Compound & Symmetry & System & Method & Remark & Result & observed \\
\hline
TaHf$_{2}$YO$_{8}$ & I$\bar{4}$m2 & - & MACE-MPA-0 (machine-learned potential) & - & lowest zone-centre optic mode frequency (negative when imaginary) -130.1 1/cm & - \\
In2O3 & Pbcn & +1.5% uniaxial strain along [010] & sX-LDA & - & calculated lowest direct bandgap 2.211 eV & unstrained In2O3 (Ia-3): band gap = 2.7 eV \\
SrS$_{2}$ (strontium disulfide) & I4/mcm & under 1.5 GPa & HSE12 & - & calculated electronic band gap 2.74 eV & SrS2 (C2/c): band gap = 2.47 eV (nanostructure, diffuse reflectance) \\
Au$_{2}$PtTi & Cmcm & - & SOGGA11 & - & E$_{f}$ -0.50 eV/atom & - \\
HfTeSe & C2/m & under 4 GPa & HSE06+D3(BJ) & - & calculated electronic band gap 0.00 eV & - \\
Ni$_{2}$Y$_{2}$Te & P$\bar{6}$m2 & - & hybrid DFT (HSE06) & - & density of states N(E) averaged over approximately E$_{F}$ ± 0.2 eV 0.722 states/eV per atom & - \\
SnGe3 & P3m1 & -1% uniaxial strain along [11-20] & GFN1-xTB (tight binding) & - & atomic volume 26.0 Å³/atom & - \\
Na$_{2}$AsF$_{5}$ & I4mm & - & DFT-LDA & - & atomic volume 12.4 Å³/atom & - \\
Sn$_{4}$SiGe$_{3}$ & Cm & - & DFT (r2SCAN) & - & calculated electronic band gap 0.00 eV & - \\
CaMgScWO6 & Cm & - & r2SCAN+D3(BJ)-ATM & - & atomic volume 11.5 Å³/atom & - \\
SnGa$_{2}$Rh$_{2}$ & P$\bar{3}$m1 & - & DFT (r2SCAN) & - & E$_{f}$ -0.47 eV/atom & - \\
Al$_{6}$Rh$_{4}$TiTa & I4/mmm & - & hybrid DFT (HSE06) & - & density of states N(E) averaged over approximately E$_{F}$ ± 0.4 eV 0.258 states/eV per atom; max. Γ phonon freq. (computed cell) 406.2 1/cm & - \\
AuRbSeSO$_{8}$ & P1 & - & DFT (PBEsol) & doubtful & average electron effective mass 3.63 mₑ & - \\
WSTe & R3m & -1% isotropic strain within the (0001) plane & r2SCAN+rVV10 & - & atomic volume 21.4 Å³/atom & - \\
RuHfBr$_{6}$ & P$\bar{3}$1m & - & PET-MAD-S 1.6+D3(BJ) (machine-learned potential) & - & second-order elastic constant C$_{44}$ 7.20 GPa; max. Γ phonon freq. (computed cell) 230.5 1/cm; VRH Poisson's ratio 0.223 & - \\
PbB$_{2}$HfO$_{6}$ & R$\bar{3}$ & - & MS-B86bl & doubtful & average electron effective mass 1.00 mₑ & - \\
AgCuRbFrTe$_{2}$ & C2/m & - & optB88-vdW & doubtful: the gap is so narrow that the bands may be inverted & directionally averaged hole effective mass (harmonic mean) 0.104 mₑ & - \\
Hf3SnO8 & I-42m & +1.2% biaxial strain in the (001) plane & PET-OMat-S (machine-learned potential) & - & atomic volume 11.6 Å³/atom & - \\
YLaO$_{2}$BrI & Imm2 & - & vdW-DF-cx & - & calculated electronic band gap 3.65 eV & - \\
NbZnLaBaO$_{6}$ & P1 & - & DFT (r2SCAN) & - & atomic volume 13.3 Å³/atom & - \\
YZnSi & I41md & - & HISS & - & second-order elastic constant C$_{33}$ 219.8 GPa; second-order elastic constant C$_{44}$ 68.52 GPa; VRH Poisson's ratio 0.194; longitudinal acoustic velocity (polycrystalline average) 6.080 km s⁻¹; aggregate shear-wave velocity V$_{S}$ 3.747 km s⁻¹; Debye temperature derived from elastic moduli 456.0 K & - \\
CuAu-ordered InCuS2 & P-4m2 & - & DFT (PBEsol) & - & Voigt–Reuss–Hill shear modulus 26.57 GPa; Young's modulus (Voigt–Reuss–Hill average) 71.46 GPa; max. Γ phonon freq. (computed cell) 318.8 1/cm; VRH Poisson's ratio 0.345; longitudinal acoustic velocity (polycrystalline average) 4.808 km s⁻¹; aggregate shear-wave velocity V$_{S}$ 2.341 km s⁻¹ & - \\
Ti$_{3}$YB$_{8}$ & P6/mmm & - & PET-OMAD-S (machine-learned potential) & - & Debye temperature derived from elastic moduli 1031 K & - \\
2H-carborundum & P6$_{3}$mc & -1.2% uniaxial deformation along [1$\bar{1}$00] & GFN1-xTB (tight binding) & - & calculated electronic band gap 2.60 eV & unstrained SiC (2H, P63mc): band gap = 3.2 eV \\
WTiN$_{2}$ & Pmm2 & - & DFT (PBEsol) & - & atomic volume 9.7 Å³/atom & - \\
CuAgZnSiSTe3 & P1 & - & DFT (r2SCAN) & - & max. Γ phonon freq. (computed cell) 425.1 1/cm; E$_{mix}$ (ref. Cu$_{2}$ZnSiSTe$_{3}$ and Ag$_{2}$ZnSiSTe$_{3}$, both Cm) 5.876 meV atom⁻¹ & - \\
Hf$_{2}$S (dihafnium sulfide) & P6$_{3}$/mmc & +2.4% isotropic strain within the (10$\bar{1}$0) plane & HSE12s+SOC & - & calculated electronic band gap 0.00 eV & - \\
MoWTiTa & P4mm & - & PET-OMat-S (machine-learned potential) & - & E$_{f}$ -0.05 eV/atom & - \\
CdBa$_{3}$O$_{4}$ & Cmmm & cell parameters taken from Ba$_{3}$SrO$_{4}$ & hybrid DFT (HSE06) & - & calculated electronic band gap 2.55 eV & - \\
TiSi$_{4}$C$_{5}$ & Imm2 & - & hybrid DFT (HSE06) & doubtful & directionally averaged hole effective mass (harmonic mean) 0.663 mₑ & - \\
Sc2HfTe4 & Cmmm & +2% biaxial strain in the (001) plane & WC & - & calculated electronic band gap 0.00 eV & - \\
HfTe & P63mc & - & DFT-LDA & - & total-energy difference E − E_P$\bar{6}$m2 573.5 meV atom⁻¹ & - \\